Calculated properties

hafnium disilicide (HfSi₂) (No. 70) | r²SCAN | average volume per atom 16.0 Å3/atom [experiment: HfSi2 (Cmcm): volume 16.23 Å³/atom (diffraction)]
FeAlN2 (P-4m2) | r²SCAN | ΔH_f -0.85 eV atom⁻¹